Computed values

[DFT (PBEsol)] BGaAl2N4 (I-4, No. 82): D_calc = 4.218 g/cm3, mean nearest-neighbor separation = 1.726 Å, cell length a = 4.233 Å, c = 8.373 Å, average distance from the B site to its 4 nearest neighbors = 1.617 Å
[DFT (PBEsol)] hcp strontium: D_calc = 2.777 g/cm3, mean nearest-neighbor separation = 4.195 Å, cell length a = 4.195 Å, c = 6.876 Å, average distance from the Sr site to its 12 nearest neighbors = 4.200 Å [expt.: density 2.55 g/cm³ (hcp, 521 K, X-ray), a = 4.32, c = 7.06 Å (β, hcp)]
[DFT (PBEsol)] boron thiophosphate (BPS4) (I-4, No. 82): D_calc = 2.538 g/cm3, mean nearest-neighbor separation = 1.947 Å, cell length a = 5.289 Å, c = 7.953 Å, average distance from the S site to its 2 nearest neighbors = 1.997 Å [expt.: BPS4 (α, orthorhombic, I222): density 1.98 g/cm³ (experimental, not X-ray)]
[DFT (PBEsol)] Si2P2O (Cmc21, No. 36): D_calc = 2.474 g/cm3, mean nearest-neighbor separation = 1.889 Å, cell length a = 10.04 Å, unit-cell parameter b = 6.185 Å, c = 5.802 Å, average distance from the P site to its 3 nearest neighbors = 2.244 Å
[DFT (PBEsol)] titanium monosilicide (TiSi) (Fm-3m, No. 225): D_calc = 3.944 g/cm3, mean nearest-neighbor separation = 2.519 Å, cell length a = 5.039 Å, average distance from the Si site to its 6 nearest neighbors = 2.519 Å [expt.: TiSi (orthorhombic, Pnma): density 4.24 g/cm³]
[DFT (PBEsol)] ScAg2Mg (Fm-3m): D_calc = 6.421 g/cm3, mean nearest-neighbor separation = 2.882 Å, cell length a = 6.656 Å, average distance from the Mg site to its 8 nearest neighbors = 2.882 Å
[DFT (PBEsol)] MoVN2 (Pmm2, No. 25): D_calc = 7.945 g/cm3, mean nearest-neighbor separation = 2.091 Å, cell length a = 2.719 Å, unit-cell parameter b = 2.792 Å, c = 4.816 Å, average distance from the V site to its 6 nearest neighbors = 2.083 Å
[DFT (PBEsol)] C15 CaNi2 (Fd-3m): D_calc = 5.927 g/cm3, mean nearest-neighbor separation = 2.642 Å, cell length a = 7.067 Å, average distance from the Ca site to its 16 nearest neighbors = 2.962 Å [expt.: a = 7.252 Å (cubic Laves phase, powder XRD)]
[DFT (PBEsol)] BeCdSSe (P3m1, No. 156): D_calc = 4.696 g/cm3, mean nearest-neighbor separation = 2.284 Å, cell length a = 3.798 Å, c = 6.579 Å, average distance from the Be site to its 4 nearest neighbors = 2.250 Å
[DFT (PBEsol)] B2 YMg (Pm-3m, No. 221), ε_[110] = +1.6%, uniaxial: D_calc = 3.516 g/cm3, mean nearest-neighbor separation = 3.251 Å, minimum first-shell distance around Mg = 3.251 Å, longest Mg bond length in the first coordination shell = 3.275 Å, average transverse strain = -0.416 %
[DFT (PBEsol)] Au2Lu (Fd-3m, No. 227): D_calc = 15.93 g/cm3, mean nearest-neighbor separation = 2.916 Å, cell length a = 7.799 Å, average distance from the Au site to its 6 nearest neighbors = 2.757 Å
[DFT (PBEsol)] rock-salt titanium mononitride (Fm-3m, No. 225), ε_[110] = -2.4%, uniaxial: D_calc = 5.601 g/cm3, mean nearest-neighbor separation = 2.086 Å, minimum first-shell distance around Ti = 2.086 Å, longest Ti bond length in the first coordination shell = 2.109 Å, average transverse strain = 0.592 % [expt.: unstrained TiN (face-centred cubic, Fm-3m): density 5.43 g/cm³]